Crystal  Symmetry  Theory  Remark  Result  experimental value
MgGaSiN3  Cc, #9  HSE  -  formation energy from the elements -1.0 eV/atom  -
RbPtAuS2  C2/m, #12  r2SCAN+rVV10  -  net magnetic moment μ 0.0 Bohr magnetons per atom  -
VRu3IrBe3  R-3m  r²SCAN  -  cell volume per atom 11 Å^3/atom  -
Cs2HgTiF6  Fm-3m  r2SCAN+U  -  net magnetic moment μ 0.0 Bohr magnetons per atom  -
TmBi2O4I  P4/mmm, #123  GGA-PBE  -  theoretical density 8.65 g/cm^3; energy relative to the most stable decomposition products -27 meV/atom  -
BiOsS  P21/c  HSE  -  computed bandgap 1.2 eV  -
Suzuki phase Li6MgF8  -  r²SCAN  -  cell volume per atom 9 Å^3/atom  -
TaIrSi  F-43m, #216  r2SCAN+rVV10  -  cell volume per atom 17 Å^3/atom  TaIrSi (Pnma): volume 14.64 Å³/atom (diffraction)
Gd4C2OSe  R-3m, #166  r²SCAN  -  formation energy from the elements -1.5 eV/atom  -
Mn2Ir4ZnGa  R-3m, #166  r²SCAN  -  net magnetic moment μ 0.0 Bohr magnetons per atom  -
LiMo2O4  P2/m, #10  r2SCAN+U  -  net magnetic moment μ 0.0 Bohr magnetons per atom  -
SBr2  Cc, #9  rev-vdW-DF2  -  cell volume per atom 29 Å^3/atom  -
K2MnO4  Pnma, #62  r2SCAN+U  the magnetic order is undecided  net magnetic moment μ 0.1 Bohr magnetons per atom  -
MnIrAl  I-4m2, #119  GGA-PBE  -  theoretical density 9.02 g/cm^3; energy relative to the most stable decomposition products 345 meV/atom; cohesive energy 5.17 eV/atom; density of states at the Fermi energy 0.41 per eV per atom  -
Ga2AlN3  Cmc21, #36  DD-RSH-CAM with spin-orbit coupling  -  computed DD-RSH-CAM minimum direct gap minus fundamental gap 0.00 eV  -
RbPaS3  Pm-3m  r²SCAN  -  formation energy from the elements -1.8 eV/atom  -